[r²SCAN] SrGa2Ge4 [Cmc2_1, #36]: mean atomic volume = 22 Å3/atom
[r²SCAN] GeO2 [P-3m1]: mean atomic volume = 11 Å3/atom [expt.: GeO2 (P42/mnm): volume 9.26 Å³/atom (diffraction)]
[HSE] BiFeO3 [Pcca, #54]: mean atomic volume = 14 Å3/atom [expt.: BiFeO3 (R3c): volume 12.46 Å³/atom (298 K, diffraction)]
[GGA-PBE] D024 HfPt3 [P6_3/mmc, #194]: mean atomic volume = 16 Å3/atom [expt.: volume 15.83 Å³/atom (diffraction)]
[r2SCAN+rVV10] AgBiSe2 [P-3m1, #164]: mean atomic volume = 25 Å3/atom [expt.: AgBiSe2 (R-3m): volume 24.77 Å³/atom (diffraction)]
[r2SCAN+rVV10] RbMoBr6 [R-3m]: mean atomic volume = 32 Å3/atom
[r2SCAN+D4] C3H3S2I [P-1, #2]: mean atomic volume = 18 Å3/atom
[GGA-PBE] Nb2FePdSn2 [I-42d, #122]: mean atomic volume = 19 Å3/atom
[r²SCAN] K2IrBr6 [P4/mnc, #128]: mean atomic volume = 31 Å3/atom
[r²SCAN] TlSbS2 [P21/c]: mean atomic volume = 27 Å3/atom [expt.: TlSbS2 (P-1): volume 26.66 Å³/atom (diffraction)]
[r2SCAN+rVV10] GdClF [R3m, #160]: mean atomic volume = 20 Å3/atom
[r²SCAN] Hf2FeBe [Fm-3m, #225]: mean atomic volume = 16 Å3/atom